{"compound": "ordered BaHf0.25Zr0.25Ti0.5O3", "space_group": "#38", "system": "+2% isotropic strain within the (100) plane", "method": "DFT-PBE", "electron effective mass [m_e]": 0.83}
{"compound": "Mn3FeSi4", "space_group": "R3", "method": "SCAN", "DOS near E_F (about ±0.2 eV) [states/eV per atom]": 0.341, "spin polarization near E_F [%]": -62.49, "highest spin moment of any atom [μB]": 2.079}
{"compound": "Mg3Hf2O7", "space_group": "#36", "method": "DFT-r2SCAN", "unit-cell edge length a [Å]": 18.49, "length of lattice vector b [Å]": 5.324, "cell parameter along the c axis [Å]": 5.437, "crystallographic density D_x [g/cm^3]": 6.724, "mean nearest-neighbor separation [Å]": 2.014, "smallest first-neighbour distance of hafnium [Å]": 2.034}
{"compound": "ordered Al0.5Ga1.5O3", "space_group": "#8", "system": "(001) plane strained biaxially by +1.5%, remaining dimensions unchanged", "method": "GFN1-xTB (tight binding)", "strain-induced change in total energy [meV/atom]": 4.396, "average in-plane normal stress (+ tensile, − compressive) [GPa]": 4.117}
{"compound": "Zn7S3Se2Te2", "space_group": "#44", "method": "DFT-PBE", "electron effective mass [m_e]": 0.11}
{"compound": "ordered InTe0.5Se0.5", "system": "nanosheet", "method": "DFT-PBEsol", "unit-cell edge length a [Å]": 4.144, "mean nearest-neighbor separation [Å]": 2.732, "geometric thickness (center to center of the outermost atoms) [Å]": 5.435, "smallest first-neighbour distance of tellurium [Å]": 2.805, "d_max from Te to its first coordination shell [Å]": 2.805}
{"compound": "ordered Cd0.25Zn0.75Se", "space_group": "#156", "method": "PET-MAD-S 1.6 (machine-learned potential)", "G_VRH [GPa]": 24.29, "E_Hill [GPa]": 63.73, "single-crystal elastic constant C11 [GPa]": 88.97, "single-crystal elastic constant C12 [GPa]": 40.84, "single-crystal elastic constant C13 [GPa]": 34.51, "single-crystal elastic constant C33 [GPa]": 111.5}
{"compound": "TaMo3S8", "space_group": "#44", "system": "-2.25% isotropic strain within the (010) plane", "method": "rev-vdW-DF2", "DOS near E_F (about ±0.4 eV) [states/eV per atom]": 0.293, "strain-induced change in total energy [meV/atom]": 16.38, "average in-plane normal stress (+ tensile, − compressive) [GPa]": -6.447}
{"compound": "ScGe2BiSe5", "space_group": "#156", "system": "(0001) plane strained biaxially by +2%, remaining dimensions unchanged", "method": "DFT (LDA)", "computed E_gap [eV]": 0.0}
{"compound": "YNbO4", "space_group": "#125", "method": "DFT-PBEsol", "electron effective mass [m_e]": 3.50}
{"compound": "ordered Sn0.25Ge0.75Se0.5S0.5", "space_group": "#6", "method": "DFT (LDA)", "computed smallest valence-to-conduction band gap at the same k-point [eV]": 0.951}
{"compound": "CoNi4Si10", "space_group": "Immm", "method": "DFT-PBEsol", "formation energy from the elements [eV/atom]": -0.5}
{"compound": "hexagonal WC", "system": "pressurized to 12 GPa", "method": "DFT-PBE", "DOS near E_F (about ±0.2 eV) [states/eV per atom]": 0.141, "polarization-averaged intraband plasma energy [eV]": 3.262, "ω_p (basal plane) [eV]": 3.286, "c-axis Drude plasma frequency [eV]": 3.213, "orientation-averaged ρλ product [10⁻¹⁶ Ω m²]": 25.45, "in-plane ρ_0 × λ (⊥ c) [10⁻¹⁶ Ω m²]": 24.20}
{"compound": "α-MnAs", "space_group": "P63/mmc", "method": "optB88-vdW", "DOS near E_F (about ±0.2 eV) [states/eV per atom]": 0.717, "average v_F [10⁵ m/s]": 3.442, "spin polarization near E_F [%]": -23.87, "highest spin moment of any atom [μB]": 2.743, "experiment": "ordered moment = 3.3 μB (for Mn, 4 K, neutron diffraction)"}
{"compound": "hcp Ag", "method": "DFT (LDA)", "volume [A^3/atom]": 16, "experiment": "volume = 17.81 Å³/atom (diffraction)"}
{"compound": "AuSn3", "space_group": "Pm-3m", "method": "DFT-r2SCAN", "formation energy from the elements [eV/atom]": 0.2}
{"compound": "monoclinic GaAlO3", "method": "DFT-PBEsol", "harmonic mean of the directional hole effective masses [m_e]": 4.180}
{"compound": "ordered LiTa0.5Nb0.5O3", "space_group": "#146", "system": "pressurized to 6 GPa", "method": "DFT-PBEsol", "ε(0)": 37}
{"compound": "TiMoN", "space_group": "P3m1", "method": "SevenNet-l3i5 (machine-learned potential)", "G_VRH [GPa]": 87.89, "E_Hill [GPa]": 238.3, "single-crystal elastic constant C11 [GPa]": 400.0, "single-crystal elastic constant C12 [GPa]": 184.6, "single-crystal elastic constant C13 [GPa]": 213.4, "single-crystal elastic constant C33 [GPa]": 472.5}
{"compound": "V2Al9Pb3", "space_group": "P-3m1", "method": "DFT-PBE", "unit-cell edge length a [Å]": 5.695, "cell parameter along the c axis [Å]": 10.53}
{"compound": "Cs4CuCrF8", "space_group": "#140", "method": "PBE+U", "unit-cell edge length a [Å]": 6.298, "cell parameter along the c axis [Å]": 29.02}
{"compound": "luzonite-type Ga0.75In0.25N", "method": "GFN1-xTB (tight binding)", "volume [A^3/atom]": 14}
{"compound": "W3GeSi5", "space_group": "#42", "system": "pressurized to 2.5 GPa", "method": "DFT-PBE", "computed E_gap [eV]": 0.0}
{"compound": "MgPb3V2O9", "space_group": "#8", "method": "PBE+U", "magnetic moment [Bohr magnetons per atom]": 0.0}